Computed values

Crystal  Space group  Case  Method  Calculated bandgap [eV]  lab value
WCr3O12  Pm  +1.5% biaxial strain in the (001) plane  r2SCAN+rVV10  1.3  -
ordered AlAs0.5P0.5  No. 160  -  PBEsol  1.3  -
ZrGeSi4N8  Pm  -  PBEsol  2.5  -
KSn2Br5  No. 140  in the unit cell of KSn2I5  r2SCAN  2.8  -
YLuO3  No. 194  -3.6% uniaxial deformation along [0001]  PBE0@PBE  5.7  -
rutile TiO2  P42/mnm  +4.5% shear strain between [001] and [100]  GW (G0W0 from PBE)  3.1  unstrained TiO2 (rutile, P42/mnm): band gap = 3.0 eV (direct)
paraelectric lithium niobate  -  -  SCAN  2.8  LiNbO3 (trigonal, R3c): band gap = 4.2 eV (single crystal)
w-BN  P63mc  -  PBE0  7.3  BN (hexagonal (hBN), P63/mmc): optical gap = 5.9 eV (electron energy loss spectroscopy)
ordered In0.5Al0.5P  No. 156  -  HSE06@PBE  1.8  In0.5Al0.5P (zincblende random alloy, F-43m): smallest direct gap = 2.6 eV (film, low-temperature optical absorption)
SrAl2TiO6  No. 123  in the unit cell of SrAl2ZrO6  PBEsol  0.4  -
HfSSe  No. 164  P-3m1 ordered phase, 38% dissimilar pairs  HSE06@PBE  1.1  -
alpha-titanium  No. 194  ε_biax = -1.6% in the (0001) plane  PBEsol  0.0  unstrained Ti (P63/mmc): band gap = 0 eV (a metal, no gap)